| Compound | Symmetry | Case | Functional | Remark | Highest optical phonon frequency at Γ [cm^-1] | expt. |
|---|---|---|---|---|---|---|
| tiemannite (HgSe) | - | +1.5% biaxial strain in the (001) plane | r²SCAN | without LO-TO splitting | 116 | unstrained HgSe (F-43m): highest zone-centre phonon = 133 cm⁻¹ (90 K, Raman scattering) |
| TiTaRu2 | #123 | - | GGA-PBE | without LO-TO splitting | 269 | - |
| ordered W0.5Mo0.5Te2 | #187 | +1.6% uniaxial strain along [1-100] | rev-vdW-DF2 | without LO-TO splitting | 281 | - |
| CrMnAs2 | #26 | - | MACE-MPA-0 (machine-learned potential) | without LO-TO splitting | 246 | - |
| LiHTaNbO6 | #146 | - | SevenNet-0 (machine-learned potential) | without LO-TO splitting | 1286 | - |
| wurtzite CdS | #186 | - | AM05 | without LO-TO splitting | 292 | CdS (F-43m): highest zone-centre phonon = 246 cm⁻¹ (film, 4.1 nm, 100 K, in situ resonant Raman) |
| hexagonal close-packed Lu | - | - | GGA-PBEsol | without LO-TO splitting | 127 | - |
| Sr2ZnWO6 | Fm-3m | at 4 GPa | GGA-PBE | without LO-TO splitting | 859 | Sr2ZnWO6 (P21/c) at ambient pressure: highest zone-centre phonon = 855 cm⁻¹ (powder, Raman) |
| Li6CTe | #187 | - | PET-OMat-S (machine-learned potential) | without LO-TO splitting | 559 | - |
| ScBa2TaO6 | #38 | - | MACE-MPA-0 (machine-learned potential) | without LO-TO splitting | 735 | - |
| Sc2BN3 | #156 | - | PET-OMat-S (machine-learned potential) | without LO-TO splitting | 1203 | - |
| TiAl | P-6m2 | - | GGA-PBEsol | without LO-TO splitting | 343 | - |